crystal & symmetry & system & theory & remark & result & lab value \\
\hline
Al$_2$Cu & I4/mcm, #140 & freestanding 0.37 nm (101) film, 6 atomic layers, both faces Al-terminated and cut 0.34 Å above the next Cu layer & DFT-r2SCAN & - & N(E$_F$) 0.490 states/(eV atom) & - \\
CaZn$_2$ & Imma, #74 & axes a < b < c & DFT-r2SCAN & - & lattice parameter a 4.539 Å; cell length b 7.328 Å; length of lattice vector c 7.439 Å & a = 4.591, b = 7.337, c = 7.667 Å (on the paper's own axes) \\
(110)-oriented Mo with a (2×1) superstructure of O in threefold hollows (one O per two surface Mo atoms) & - & reaction Hf(NMe2)4 → C8H23HfN4* + H* (by C-H scission, with the H going to the surface's O; Hf(NMe2)4 = tetrakis(dimethylamido)hafnium), 1.12 nm² cell & r2SCAN+rVV10 & this method missed its lab check on barriers; crowded by its periodic images; other bonds change too & transition-state energy relative to the separated reactants -1.98 eV & - \\
Y$_2$O$_3$(111) (bixbyite, fluorinated, bridging F at 3.1 nm⁻²) & - & surface F atom (bonded to 3 Y; 0.2 Å below the surface's top heavy atom; one of 3 alike) & r2SCAN+rVV10 & - & shortest F–Y bond 2.33 Å; longest F-Y bond distance 2.43 Å & - \\
P42/nmc tetragonal Hf$_{0.5}$Zr$_{0.5}$O$_2$, Ca on 6.25% of cation sites, compensating O vacancies on 3.12% of O sites & - & clamped to the polar phase's (111) plane at +2% biaxial strain, in its own lowest orientation, one quasi-random Hf15Zr15Ca2O62 cell & DFT-r2SCAN & the same calculation in r2SCAN+rVV10 missed its lab check; the tetragonal cell is distorted, and is tetragonal only on average & mean static k value at fixed strain 31.4; strain-clamped static relative permittivity normal to the film, c axis at about 55° to the normal 26.9; smallest principal value of ε$_r$^S (static) 24.4; intermediate principal clamped static permittivity ε^S 30.2; ε$_{max}$^S (static, largest principal value) 39.6 & - \\
Cu & Fm$\bar{3}$m, #225 & substitutional In-Pt pair (both on Cu sites), 108-site supercell, 2.66 Å apart, on lattice sites 2.53 Å apart, sharing 4 host neighbours & DFT-r2SCAN & - & nearest Pt–Cu separation 2.54 Å; off-center displacement of Pt 0.07 Å & - \\
polar orthorhombic (Pca21) ZrO$_2$ with Sc on 6.25% of the cation sites and compensating vacancies on 1.56% of the O sites & - & (111) film at +3% biaxial strain, one quasi-random Zr30Sc2O63 cell, uniform polarization reversal through the tetragonal structure & r2SCAN+rVV10 & not checked against measurements; the polar phase is strongly distorted; probably an upper bound; the tetragonal structure is distorted & ΔE$_{sw}$ (switching barrier) 17.3 meV per formula unit & - \\
amorphous InGaZnO4 (cooled at 270 K/ps) & - & O atom (bonded to 2 In and 2 Zn at 1.93 to 2.13 Å), defect-free, quenched sample 7 & DFT-r2SCAN & such values missed their lab check; a learned potential made the glass & C_Q(¹⁷O) 3.22 MHz; EFG asymmetry parameter η 0.68 & - \\
HfO$_4$Si & I4$_1$/amd, #141 & Hf vacancy, charge -4 & DFT-r2SCAN & such values missed their lab check & mean initial-state O 1s binding energy shift of 4 atoms at 2.2 Å from the defect centre, relative to the pristine crystal -2.45 eV; mean initial-state O 1s binding energy shift of 4 atoms at 2.5 Å from the defect centre, relative to the pristine crystal -2.20 eV & - \\
diamond cubic Si & Fd-3m & Sb on Si's site next to interstitial C, charge 0, spin 1/2, about Cs symmetry, nucleus: Si with 3 Si at 2.35 to 2.37 Å and 1 Sb at 2.66 Å, 5.86 Å from the atom with the most spin & r2SCAN on HSE06 geometries & - & integrated spin magnetization in the atom's Voronoi volume 0.100 electrons & - \\
gas-phase reaction Cu(thd)2 + H2O → Cu(OH)(thd) + Hthd & - & thd: 2,2,6,6-tetramethyl-3,5-heptanedionato & ωB97M(2)//PBE0-D3(BJ) & not checked against measurements & ΔH_298K for the reaction 109.6 kJ/mol & - \\
In-Ga-Zn oxide (amorphous, 1:1:4 metal atomic ratio) & - & In atom (bonded to 5 O; to 6 O without the defect; 3.54 Å from the defect) at an O vacancy (charge 0; the missing O was bonded to 4 Zn; nearest metals Zn at 1.5 Å, Zn at 1.8 Å, Zn at 1.9 Å, Zn at 3.2 Å and Zn at 3.3 Å) & DFT-r2SCAN & not checked against measurements; a learned potential made the glass; with the core hole its sign may differ & initial-state In 1s core-level shift (CLS) from the mean In binding energy in the defect-free film 0.24 eV; In 1s binding energy shift without final-state effects, relative to the same atom in the absence of the defect -0.03 eV & - \\
polar orthorhombic (Pca21) Hf$_{0.5}$Zr$_{0.5}$O$_2$ with Gd on 6.25% of the cation sites and compensating vacancies on 1.56% of the O sites & - & (001) film at -2% biaxial strain, one quasi-random Hf15Zr15Gd2O63 cell, uniform polarization reversal with oxygen crossing the cation planes, through Pbcm & r2SCAN+rVV10 & this method missed its lab check; real films switch at far lower fields & theoretical intrinsic coercivity from the steepest slope of the polarization-reversal path, forward 18.1 MV/cm; E$_c$,int from the path's maximum slope, backward direction 16.8 MV/cm & - \\
Al substituting for Ru at the Σ9 (221)[1-10] symmetric tilt grain boundary in CsCl-type RuAl & - & 1.25 solute atoms per nm² & DFT-r2SCAN & not checked against measurements & most-stable-site segregation energy, bulk RuAl same-site reference, negative when bound -0.83 eV & - \\
N3≡Ga• dangling bond near the SiO$_2$/Al$_{0.25}$Ga$_{0.75}$N polar-face interfaces & - & 0.6 Å into the Al0.25Ga0.75N from interface 1, the metal face, (0001), of Al0.25Ga0.75N against SiO2, total charge 0, reaction: among the atoms of Ga• + HF, a step that breaks O-H and forms O-H & RPBE & one path at one site in one model; not checked against measurements & E$_{FS}$ relative to neutral DB + HF(g) 0.34 eV; reaction energy at infinite separation of reactants and products 1.08 eV & - \\
gas-phase dissociation ZnCl2(PH3)⁻ (in loosely held pieces) → ZnCl(PH3)⁻ (as loosely held pieces) + Cl & - & - & ωB97M-V//ωB97X-D3(BJ) & not checked against measurements & 0 K dissociation energy 3.35 eV & - \\
gaseous Fe & - & name: iron atom & ωB97M-V//ωB97X-D3(BJ) & not checked against measurements & adiabatic electron affinity EA_ad 0.11 eV & - \\
interstitial Zn in amorphous SiO$_2$ & - & charge +2, mean over cells' lowest sites & DFT-r2SCAN & this method missed its lab check; a learned potential made the glass & nearest-neighbor distance of Zn 1.96 Å & - \\
the reaction Co(iPr-amd)2* + O* → Co(iPr-amd)* + CH3CH(CH3)NC(CH3)(O)NCH(CH3)CH3* on Co(0001) & - & iPr-amd: N,N'-diisopropylacetamidinate & rev-vdW-DF2 & this method missed its lab check; the barrier may be far too high, as the path may not begin at the reactant's lowest pose; only an estimate, as no saddle converged & activation barrier from reactants adsorbed at infinite separation 2.89 eV & - \\
scission of surface-bound CHNC into surface-bound CH and CN on Ru(0001) & - & - & RPBE//rev-vdW-DF2 & not checked against measurements & reaction energy with each species adsorbed separately -0.91 eV & - \\
amorphous In-Ga-O with In:Ga = 1:5 & - & Ga atom (bonded to 4 O; 3.15 Å from the defect) at an O vacancy (charge +2; the missing O was bonded to 2 In and 2 Ga; nearest metals Ga at 2.0 Å, In at 2.4 Å, In at 3.0 Å, Ga at 3.1 Å and In at 3.3 Å) & DFT-r2SCAN & such values missed their lab check; a learned potential made the glass; includes a lasting rearrangement of the glass; the sign means little, as η is near 1 & ⁷¹Ga quadrupolar coupling constant C_Q 8.0 MHz; EFG asymmetry parameter η 0.90 & - \\
vapor-phase oxidative addition (OA) step PtCl₂(CO) + SiH₄ → PtH(SiH₃)Cl₂(CO) & - & - & r2SCAN-D4//ωB97X-D3(BJ) & the same calculation in ωB97M-V missed its lab check on activation energies; part of the path wasn't followed, so the barrier may be higher & enthalpy of the singlet transition state for step 2 of 2 relative to the separated reactants at 298 K -88.5 kJ/mol & - \\
hydrolytic splitting of the Ge–Ge bond of the Ge model cluster GeH$_2$(GeH$_3$)-GeH$_3$ in water with the help of HF & - & 3 further explicit waters, etchant at 1 mol/L, direct path with no adduct & LC-ωPBE-D3(BJ)/SMD//B3LYP-D4 & this method missed its lab check; the change with temperature is unreliable; ωB97M-V's barriers for Ge and SiGe are far above those from measured etch rates & decadic logarithm of the Eyring–Polanyi rate per bond in s⁻¹ at 80 °C with etchant at 1 mol dm⁻³ -14.7 & - \\
zinc-blende GaAs & F-43m & vacancy of Ga, net spin 1 μB at charge -2 and 0 μB at charge -3 & HISS & - & mass-weighted atomic displacement between the relaxed -2 and -3 charge states 3.84 amu^½ Å; maximum atomic displacement between charge states -2 and -3 0.31 Å & - \\